DFT (LDA) gives BiSe4V (space group P-6m2) (+1.5% equibiaxial strain in (0001)) a magnetic moment of 0.13 μB per atom.
MACE-MPA-0 (machine-learned potential) gives N3TaW2 (space group P-62c) (remark: without LO-TO splitting) a highest zone-center phonon of 522 cm⁻¹.
DFT-PBEsol predicts that Ga6Se7 (space group P2_1/m) has a density of 5.870 g/cm³, a mean distance to the nearest neighbour of 2.538 Å, a lattice constant a of 8.781 Å, a lattice constant b of 3.826 Å, a lattice constant c of 16.60 Å and a β of the conventional cell of 99.81 °.
DFT-PBEsol gives Ge2I3S2Sb (space group Cmcm) (remark: doubtful) a hole mass (harmonic mean over directions) of 1.564 m_e.
DFT-PBE predicts that Cu4CoNiSn2 (space group Amm2) (+1.2% uniaxial strain along [001]) has a lattice constant a of 4.309 Å, a lattice constant b of 5.324 Å, a lattice constant c of 9.708 Å, a density of 9.084 g/cm³, a mean distance to the nearest neighbour of 2.578 Å and a shortest distance from Cu to its first shell of neighbours of 2.521 Å.
DFT-PBE gives Ca2O3Zn (space group Immm) (+3.6% equibiaxial strain in (001)) a volume of 13.5 Å³ per atom.
DFT-r2SCAN predicts that KO6ScSn2 (space group Amm2) (at 10 GPa) has a volume of 12.5 Å³ per atom.
PET-MAD-S 1.6 (machine-learned potential) gives CHfN2Ti2 (space group I4/mmm) a formation energy of -1.66 eV per atom.
DFT-PBE predicts that Br2IRbSn (space group P4/mmm) (remark: without LO-TO splitting) has a highest zone-center phonon of 57 cm⁻¹.
RPBE gives Al4RhRu3 (space group Im-3m) (remark: doubtful: it includes the strain energy of another functional's geometry) a formation energy of -0.74 eV per atom.
DFT-r2SCAN predicts that HfN7Ti6 (space group I4/mmm) (-2% equibiaxial strain in (001)) has a strain normal to the (001) plane of 0.916 %.
DFT (LDA) gives Sb2Te3 (antimony tritelluride) (space group Pnma) (+3% equibiaxial strain in (100)) a volume of 32.7 Å³ per atom. Experimentally, unstrained Sb2Te3 (R-3m) has a volume of 31.24 Å³/atom (diffraction).
DFT-PBE gives A15 V3As (space group Pm-3n) (+0.5% biaxial strain in the (110) plane) a lowest optical phonon at the zone centre (negative if imaginary) of 142.5 cm⁻¹.
WC predicts that AuInLiSn (space group F-43m) (remark: doubtful) has a mean Fermi velocity of 8.651 10⁵ m/s.
DFT-PBE gives CO4Ti (space group Cmmm) a volume of 8.5 Å³ per atom.
DFT-PBEsol predicts that O6SnSr2Ti (space group P4/mmm) has a density of 5.759 g/cm³, a mean distance to the nearest neighbour of 2.130 Å, a lattice constant a of 5.622 Å, a lattice constant c of 3.994 Å and a mean distance from the Sr site to its 12 nearest neighbours of 2.816 Å.
DFT-PBEsol gives C2HfSi (space group Pmm2) a volume of 12.3 Å³ per atom.
SevenNet-l3i5 (machine-learned potential) gives Co6HfZr2Si6 (space group C2/m) (+1% biaxial strain in the (100) plane) a volume of 13.6 Å³ per atom.
DFT-r2SCAN gives 4H-silicon carbide (+3% [0001] uniaxial strain) an electron effective mass of 0.34 electron masses. In experiments on unstrained SiC (4H, P63mc), the electron mass is 0.36 m_e (300 K).
DFT-PBE gives CaO6PbTi2 (space group P4mm) a calculated band gap of 2.12 eV.
DFT-PBEsol gives AlCMoTi (space group P-3m1) (+3% equibiaxial strain in (0001)) a calculated band gap of 0.00 eV.
DFT-PBE predicts that MnTe2Zn (space group Cm) has a largest spin moment on one atom of 4.631 μB.
CHGNet 0.3.0 (machine-learned potential) gives 2H delafossite copper(I) aluminate (-4.5% axial strain along [0001] at fixed cross-section) (remark: without LO-TO splitting) a highest zone-center phonon of 812 cm⁻¹. Experimentally, unstrained CuAlO2 (delafossite, R-3m) has a highest zone-centre phonon of 767 cm⁻¹ (powder, Raman spectroscopy).
PET-OMat-S (machine-learned potential) predicts that HfMoN2 (space group P-6m2) (+1.2% equibiaxial strain in (11-20)) has a volume of 11.2 Å³ per atom.